Simulation summary

r²SCAN gives the Sc-Fe-Pd-Zn compound Sc4FePd2Zn [R-3m] an elastic constant C33 of 169.8 GPa, an elastic constant C44 of 47.82 GPa, a Poisson's ratio (Hill average) of 0.317, a longitudinal speed of sound in a polycrystal of 5.264 km/s, a transverse speed of sound in a polycrystal of 2.726 km/s and an elastic Debye temperature of 351.4 K.
rVV10 gives C8H6O4S2W [P-1] (at 2 GPa) a hole mass (harmonic mean over directions) of 3.516 m_e.
GGA-PBEsol gives MnO (manganese oxide) [R3m] (remark: not the ground state) a density of states within about 0.2 eV of the Fermi level of 0.245 states/eV per atom, a spin polarisation near the Fermi level of -23.34 % and a largest spin moment on one atom of 4.404 μB. Experiment gives MnO (Fm-3m) an ordered moment of 5 μB (for Mn, neutron diffraction).
r²SCAN predicts that MgLa2ZrO6 (magnesium lanthanum zirconium oxide) [R-3] (+1% biaxial strain in the (0001) plane) has a volume of 13 Å³/atom.
PBEsol+SOC predicts that Sc2Fe2Zn [Immm] has a density of states within about 0.2 eV of the Fermi level of 1.030 states/eV per atom, a largest spin moment on one atom of 1.244 μB and a largest orbital moment on one atom, in size of 0.044 μB.
HSEsol predicts that the Ni-Cu compound Ni5Cu2 [Immm] has a magnetic moment of 0.6 μB/atom.
MACE-MPA-0 (machine-learned potential) predicts that Pb2Cd2SnSe5 (lead cadmium tin selenide) [P-1] (P-1 order with 60% unlike pairs) has a volume of 27 Å³/atom.
AM05 gives the La-Ag-Al compound La5Ag4Al [P4/mmm] a density of states within about 0.2 eV of the Fermi level of 1.008 states/eV per atom.
SevenNet-0 (machine-learned potential) gives the Pd-Au-Sn compound PdAuSn [F-43m] a volume of 22 Å³/atom.
DFT-LDA predicts that Na2FeSnS4 (sodium iron tin sulfide) [Fmm2] (on the lattice of Ag2FeSnS4) has a magnetic moment of 0.0 μB/atom.
GGA-PBEsol gives AgCuSi4As6 [Cm] a density of 4.782 g/cm³, a mean distance to the nearest neighbour of 2.354 Å, a lattice constant a of 6.833 Å, a lattice constant b of 11.66 Å, a lattice constant c of 6.830 Å and a β of the conventional cell of 110.7 °.
PET-MAD-S 1.6 (machine-learned potential) gives BeZnSn2As4 (beryllium zinc tin arsenide) [I-4] (remark: without LO-TO splitting) a highest zone-center phonon of 498 cm-1.
HISS gives the Pt-Pd compound Pt5Pd [P4/mmm] a volume of 15 Å³/atom.
GGA-PBEsol gives VMoB3 [Amm2] (Amm2 order with 39% unlike pairs) a formation energy of -0.6 eV/atom.
MACE-MPA-0 (machine-learned potential) predicts that Sc2FeSn4Ge2 (scandium iron tin germanide) [I4/mmm] has a formation energy of -0.2 eV/atom.
HSE06+D3 predicts that Sb2OS2 [C2/m] has an electron effective mass of 0.41 m_e.
r²SCAN gives WO3 [Pbcn] (-2% biaxial strain in the (001) plane) an electron effective mass of 0.41 m_e. As measured, unstrained WO3 (P21/c) has an electron mass of 0.9 m_e (298 K, approximate value).
GGA-PBEsol gives the Pt-Al compound Pt5Al7 [Amm2] a formation energy of -0.7 eV/atom.
HSE gives YbFe2Ge2 (ytterbium iron germanide) [I4/mmm] (spins ferromagnetic) a computed band gap of 0.0 eV. When YbFe2Ge2 (I4/mmm) is measured, the band gap is 0 eV (a metal, no gap).
PET-OMat-S (machine-learned potential) gives MgScGa6 [P4/mmm] a bulk modulus of 57 GPa.
PET-OMat-S (machine-learned potential) predicts that In2Al2NAs3 [Amm2] has a volume of 23 Å³/atom.
GGA-PBEsol gives MgZnSe2 (magnesium zinc selenide) [I-42d] an electron effective mass of 0.14 m_e.
r²SCAN gives Ta3Pt2 [I4/mmm] a density of 18.23 g/cm³, a mean distance to the nearest neighbour of 2.744 Å, a lattice constant a of 3.346 Å, a lattice constant c of 15.19 Å and a mean distance from the Pt site to its 14 nearest neighbours of 2.976 Å.
r2SCAN+D3(BJ) predicts that MoWSSe3 [P2_1/m] (at 0.5 GPa) has a hole mass (harmonic mean over directions) of 0.832 m_e.